Calculated properties

- La6PAs5 (C2/m), +3% shear strain between [001] and [010]: PBEsol theoretical band gap 0.0 eV
- anatase TiO2 (I4_1/amd): revM06 theoretical band gap 5.8 eV; vs measured: band gap = 3.2 eV (anatase, bulk)
- Ni4Sn3Sb (Cm): r2SCAN theoretical band gap 0.0 eV
- EuCo4P3 (P4/mmm), -2% biaxial strain in the (001) plane: HSE06 theoretical band gap 0.0 eV
- B5P2AsSb2 (P1), P1 site ordering, fraction of unlike pairs = 56%: TASK theoretical band gap 1.3 eV
- GaAlN2 (P3m1), P3m1 order with 38% unlike pairs: PBEsol theoretical band gap 2.7 eV
- K2SrCdSb2 (P-4m2), on the lattice of Rb2SrCdSb2: LDA (VWN) theoretical band gap 0.4 eV
- TiPt (P4/nmm): WC theoretical band gap 0.0 eV
- HfWAg (P4/nmm): HSE06 theoretical band gap 0.0 eV
- B2 PdCu (Pm-3m): sX-LDA theoretical band gap 0.0 eV; vs measured: band gap = 0 eV (metallic, no gap)
- Ti3MoSi4 (Pmmm): HSE06 theoretical band gap 0.0 eV
- KAgC2N2 (R-3m), -3% uniaxial strain along [1-100], other dimensions held: DD-RSH-CAM theoretical band gap 7.0 eV